At the PBE level, Pt3CoB4 (Pm) (remark: doubtful: it includes the strain energy of another functional's geometry) shows a formation energy per atom of 0.0 eV atom⁻¹.
At the PET-OMat-S (machine-learned potential) level, HfSi7C8 (P3m1) (remark: without LO-TO splitting) shows a highest optical phonon frequency at Γ of 894 cm-1.
According to PBE+D3(BJ), Ga2Se2Te (R3m) has a mean atomic volume of 23 Å^3/atom. As measured, Ga2Se2Te (I41md) has a volume of 28.26 Å³/atom (diffraction).
According to PBEsol, ordered PbS0.75Se0.25 (R-3m) (-3% biaxial strain parallel to (0001)) has a total energy per atom referenced to zero strain of 11.87 meV per atom and a mean in-plane stress σ∥ (positive = tensile) of -2.392 GPa.
According to PBE, GeZnO2 (P3m1) (remark: doubtful: the cell is unstable against strain in DFT) has a c11 of 123.3 GPa, a c12 of 91.31 GPa, a c13 of 13.78 GPa, a c33 of 13.16 GPa and a c44 of -9.48 GPa.
At the PET-MAD-S 1.6 (machine-learned potential) level, hcp Re (under 2.5 GPa pressure) shows a mean atomic volume of 15 Å^3/atom. When Re (P63/mmc) at ambient pressure is measured, the volume is 14.71 Å³/atom (diffraction).
At the MACE-MPA-0 (machine-learned potential) level, NiO (R-3m) (+2.4% uniaxial strain along [0001]) shows a mean atomic volume of 10 Å^3/atom. As measured, unstrained NiO (Fm-3m) has a volume of 9.08 Å³/atom (diffraction).
At the PBE level, Tm2MnC4 (Ibam) shows a mean atomic volume of 13 Å^3/atom.
According to PBEsol, ScN (P6_3mc) (keeping the GaN lattice) has a mean nearest-neighbour distance of 1.940 Å and an average distance from the Sc site to its 4 nearest neighbors of 1.948 Å.
According to LDA, Si2CO6 (C222) has a conduction-band effective mass of 1.72 m0.
At the rSCAN level, Ga7Te10 (R32) (under 4 GPa pressure) shows a calculated Eg (direct) of 1.107 eV.
At the PET-OMat-S (machine-learned potential) level, Pt2Co2GeSi3 (Pm) shows a formation energy per atom of -0.5 eV atom⁻¹.
At the PBE level, Ta2WMo2 (Fmmm) (+1.6% uniaxial strain along [001], other dimensions held) shows a near-Fermi-level density of states (DOS, window half-width ≈ 0.2 eV) of 0.565 states/eV per atom.
According to TPSS, Ba2ZrTiO6 (Fm-3m) (remark: doubtful: it includes the strain energy of another functional's geometry) has a formation energy per atom of -3.3 eV atom⁻¹.
According to LDA (VWN), naquite (FeSi) (+1% biaxial strain parallel to (111)) (remark: doubtful: the gap is so narrow that the bands may be crossed or inverted) has a calculated Eg (direct) of 0.131 eV. Experiment gives unstrained FeSi (cubic FeSi (B20), P213) a smallest direct gap of 0.07 eV (single crystal, 7 K, spectroscopic ellipsometry).
At the PET-OMat-S (machine-learned potential) level, ordered W0.5Mo0.5N (Pnnm) (+1.6% biaxial strain parallel to (001)) shows a total energy per atom referenced to zero strain of 11.16 meV per atom and a mean in-plane stress σ∥ (positive = tensile) of 10.76 GPa.
According to PET-OMat-S (machine-learned potential), CoAgCu3 (I4mm) (+0.8% biaxial strain in the (001) plane) has a mean atomic volume of 13 Å^3/atom.
At the GLLB-SC level, ordered In0.5Sc0.5N (P3m1) (+2% [1-100] uniaxial strain) shows a conduction-band effective mass of 0.22 m0.
At the r2SCAN+D3(BJ) level, AlF3 (Pm-3m) shows a calculated band gap of 8.6 eV. Measurements on AlF3 (R-3c) find a band gap of 11.0 eV (approximate value).
At the PBE level, an isolated sheet of MoSe2 (under an in-plane biaxial strain of -0.5%) shows a calculated band gap of 1.5 eV.
At the PET-OMat-S (machine-learned potential) level, TiNb2Mo3N6 (P3m1) shows a mean atomic volume of 10 Å^3/atom.
At the HSE06@PBE level, SnWS5 (C2) shows a calculated band gap of 0.8 eV.
At the PBE+D3 level, Cd3S2Se (R3) shows a direction-averaged hole mass mh (harmonic mean) of 0.272 m0.
At the PET-OMat-S (machine-learned potential) level, BaCaZr2O6 (Imm2) (under uniaxial strain of -2.25% in the [100] direction, other dimensions fixed) shows a total energy per atom referenced to zero strain of 6.010 meV per atom and a σ_uniaxial (tensile > 0) of -6.098 GPa.